Computed values

Compound, Symmetry, System, measured, Theory, Cell volume per atom [A^3/atom]
Hf2ZrS4Te2, P3m1, at 2 GPa, -, SCAN+rVV10, 23.6
Sr₂CdSb₂, Cmc2₁, uniaxial strain ε = +0.5% along [001], -, r²SCAN, 34.2
RbTlCuAuI₄, C2, uniaxial strain ε = +0.5% along [100], -, PET-OMat-S (machine-learned potential), 43.0
AgZr₃, P6̄m2, -, AgZr3 (P4/mmm): volume 20.78 Å³/atom (diffraction), HISS+SOC, 22.3